Simulation summary

Compound & Symmetry & System & experimental value & Method & Remark & Calculated smallest direct gap [eV] \\
\hline
HgCd2S3 & P3m1 & on the lattice of HgZn2S3 & - & GLLB-SC & - & 1.645 \\
brucite MgH₂O₂ & P3̄m1, trigonal & pressure: 1.5 GPa & - & HSE06@PBE & - & 6.652 \\
double perovskite Ba₂ZnWO₆ & - & pressure: 8 GPa & - & HSE06@PBE & - & 5.037 \\
CdZn3Se4 & Cm & - & CdZn3Se4 (alloy, F-43m): band gap = 2.46 eV (film, 15 K, photoluminescence) & HSE06@PBE & - & 1.986 \\
MgHgSeTe & R3m, rhombohedral & - & - & DFT-PBE & - & 0.202 \\
rocksalt LiF & - & +1.5% strain along the [001] axis, no transverse cell relaxation & unstrained LiF (Fm-3m): optical gap = 12.61 eV (at an unstated temperature) & GW (G0W0 from PBE) & - & 13.35 \\
NaNCO & R3m, rhombohedral & -2% (112̄0) biaxial strain & - & AM05 & - & 4.741 \\
ScYGaN₃ & P3m1, trigonal & fixed ScInGaN₃ cell & - & DFT-PBEsol & - & 1.611 \\
Al₂AsSb & P4̄m2, tetragonal & +0.75% (001) biaxial strain & - & DFT-HSE06 & - & 1.319 \\
YGaN₂ & P3m1, trigonal & - & - & GW (G0W0 from PBE) & - & 1.829 \\
antifluorite Na2Se & Fm-3m & +1% biaxial strain in the (110) plane & - & GW (G0W0 from PBE) & - & 3.548 \\
NaZnAs & P4/nmm, tetragonal & - & - & LDA (VWN) & - & 0.303 \\
antifluorite K₂Te & - & - & - & PW91 & - & 2.286 \\
ScInAlN₃ & P3m1, trigonal & fixed ScInGaN₃ cell & - & PW91 & - & 2.342 \\
BeTe & F4̄3m, cubic & -0.8% (001) biaxial strain & unstrained BeTe (F-43m): smallest direct gap = 4.2 eV & HSEsol & - & 4.426 \\
magnesite (MgCO₃) & - & +1% (0001) biaxial strain & - & DFT-PBEsol & - & 5.592 \\
zincblende GaAs & - & pressure: 8 GPa & GaAs (zincblende, F-43m) at ambient pressure: band gap = 1.42 eV (300 K, spectroscopic ellipsometry) & PBE0@PBE & - & 2.788 \\
half-Heusler ScNiSb & - & +2.4% strain along the [001] axis, no transverse cell relaxation & - & DFT-HSE06 & - & 1.577 \\
Mg₂Si & Fm3̄m, cubic & - & smallest direct gap = 2.17 eV (roughly, at 77 K, by reflectivity) & DFT-PBE & - & 1.958 \\
K2MgF4 & I4/mmm & - & - & DFT-r2SCAN & - & 7.688 \\
rocksalt SrTe & Fm3̄m, cubic & - & smallest direct gap = 3.6 eV (optical spectroscopy) & DFT-PBE & - & 2.526 \\
MgZnSSe & P3m1 & - & - & DFT-PBE & - & 1.769 \\
SrGaGeH & P3m1 & +2% biaxial strain in the (0001) plane & - & DFT-PBE & doubtful: the gap is so narrow that the bands may be crossed or inverted & 0.084 \\
zincblende AlSb & - & - & smallest direct gap = 2.3 eV & GW (G0W0 from LDA) & - & 2.081 \\
InGa₂AlAs₄ & P4̄m2, tetragonal & - & - & GW (G0W0 from PBE) & - & 1.111 \\
3C-SiC & - & pressure: 9 GPa & SiC (3C, F-43m) at ambient pressure: smallest direct gap = 6.0 eV (298 K) & GLLB-SC & - & 5.639 \\
SrGaSiH & P3m1, trigonal & fixed BaGaSiH cell & - & GW (G0W0 from LDA) & - & 1.213 \\
CaZn₂As₂ & P3̄m1, trigonal & - & - & DFT-PBEsol & - & 0.448 \\
LuPdSb & F4̄3m, cubic & fixed LuNiSb cell & - & LAK & - & 1.341 \\
NaI & Fm-3m & - & band gap = 5.9 eV (300 K, Tl-activated scintillator) & DFT (LDA) & - & 3.603 \\
SrS & Fm3̄m, cubic & fixed CaS cell & unstrained SrS (phase not stated): smallest direct gap = 4.83 eV (2 K, at X) & DFT-PBE & - & 2.514 \\
half-Heusler ScAuSn & F4̄3m, cubic & pressure: 1.5 GPa & - & GW (G0W0 from PBE) & - & 1.726 \\